{"compound": "Ag3AuS2", "space_group": "Ibam", "lab value": "Ag3AuS2 (P4132): volume 19.13 Å³/atom (diffraction)", "method": "DFT (PBEsol)", "remark": "doubtful: it relaxed to a cell whose proportions differ from the given one's by over 8%", "volume per atom [Å3/atom]": 18.4}
{"compound": "(100) tetragonal CsSrCl₃ surface", "space_group": "P4/mbm, no. 127", "system": "15.5 Å thick film", "method": "DFT (PBEsol)", "surface formation energy [J m-2]": 0.24}
{"compound": "Ti5In", "space_group": "Amm2", "system": "(010) surface, 7.3 Å film", "method": "DFT (PBEsol)", "surface formation energy [J m-2]": 1.85}
{"compound": "trigonal HfTi₂SiC₄", "space_group": "P3m1, no. 156", "system": "Zr at the Ti position (site 1 of 2), sublattice concentration 1/8", "method": "DFT (r2SCAN)", "energy of substitution [eV]": 0.21}
{"compound": "Mo4Cr3", "space_group": "Cmmm", "system": "Pb substituting for Mo (14-fold site), 1 in 16", "method": "DFT-LDA", "remark": "doubtful: it includes the strain energy of another functional's geometry", "energy of substitution [eV]": 2.14}
{"compound": "trigonal Pt₄Cu₂Al₉", "space_group": "P3m1, no. 156", "system": "neutral vacant Pt site (site 3 of 4), 45-atom simulation cell", "method": "r²SCAN+D3(BJ)-ATM+SOC", "density of electronic states g(E) within roughly 0.4 eV on either side of the Fermi level [states/eV per atom]": 0.205}
{"compound": "AcZn2PN4", "space_group": "I-42m", "system": "neutral P-on-Zn antisite, 32-atom cell, from the pure elements", "method": "DFT (PBEsol)", "E_f [eV]": 2.26}
{"compound": "rhombohedral SrNiCu₂", "space_group": "R3̄m, no. 166", "method": "DFT (r2SCAN)", "ΔE_f [eV atom⁻¹]": -0.04}
{"compound": "monoclinic Ta₃NbV", "space_group": "C2/m, no. 12", "system": "W at the Ta position (next to 2 Nb, 8 Ta and 4 V), 8.33% W doping", "method": "WC", "remark": "doubtful: the k-mesh, or the interpolation on it, may be too coarse", "density of electronic states g(E) within roughly 0.4 eV on either side of the Fermi level [states/eV per atom]": 1.339}
{"compound": "Zr₃AlC₂ MAX phase", "system": "Sr at the Zr position (6-fold site), sublattice concentration 1/18", "method": "DFT (r2SCAN)", "energy of substitution [eV]": 5.31}
{"compound": "ilmenite-type SnTiO3", "space_group": "R-3", "system": "sheet, 2 layers", "method": "DFT-LDA", "EA [eV]": 3.50}
{"compound": "tetragonal ordered FeS₀.₅Te₀.₅", "space_group": "P4mm, no. 99", "method": "r²SCAN+D3(BJ)", "density of electronic states g(E) within roughly 0.4 eV on either side of the Fermi level [states/eV per atom]": 0.697}